{"compound": "In2SeS", "space_group": "P-6m2", "system": "+1.5% biaxial strain in the (0001) plane, other dimensions held", "method": "PBE+D3(BJ)", "mean distance to the nearest neighbour [Å]": 2.613, "shortest distance from S to its first shell of neighbours [Å]": 2.569, "longest distance from S to its first shell of neighbours [Å]": 2.569}
{"compound": "rhombohedral BaTiO3", "space_group": "R3m", "experiment": "volume 12.84 Å³/atom (diffraction)", "method": "RPBE", "volume [Å³/atom]": 14.0}
{"compound": "BaCa2F6", "space_group": "P-3m1", "method": "HSE06@PBE", "calculated band gap [eV]": 8.83}
{"compound": "sulvanite-type Cu3TaS4", "method": "PBE", "volume [Å³/atom]": 21.5}
{"compound": "Nb3AlCN3", "space_group": "Pmm2", "method": "PBE", "density of states within about 0.2 eV of the Fermi level [states/eV per atom]": 0.345}
{"compound": "CoFe", "space_group": "Pm-3m", "method": "PBEsol", "spin polarisation near the Fermi level [%]": -64.67, "shear modulus (Hill average) [GPa]": 99.07, "Young's modulus (Hill average) [GPa]": 257.9, "elastic constant C11 [GPa]": 292.0, "elastic constant C12 [GPa]": 179.0, "elastic constant C44 [GPa]": 144.3}
{"compound": "RuIrO4", "space_group": "P21/c", "system": "-3% (001) biaxial strain", "method": "vdW-DF", "density of states within about 0.4 eV of the Fermi level [states/eV per atom]": 0.560}
{"compound": "W2Mo2S3Se5", "space_group": "Pm", "system": "-2.4% (001) biaxial strain", "method": "PBE+D3(BJ)", "calculated smallest direct gap [eV]": 0.976}
{"compound": "Ge5STe4", "space_group": "Cm", "system": "-1.2% biaxial strain in the (001) plane", "method": "GLLB-SC", "mean electron mass [m_e]": 0.28}
{"compound": "Hf4C3N", "space_group": "Pm-3m", "method": "r2SCAN", "volume [Å³/atom]": 12.2}
{"compound": "Na2La2Mn3O10", "space_group": "I4/mmm", "method": "PBE+U", "energy of formation [eV/atom]": -2.47}
{"compound": "CdZn2S3", "space_group": "I-4m2", "system": "-2% (001) biaxial strain", "method": "PET-OMat-S (machine-learned potential)", "energy relative to the unstrained cell [meV/atom]": 4.221, "mean in-plane stress, positive in tension [GPa]": -1.554}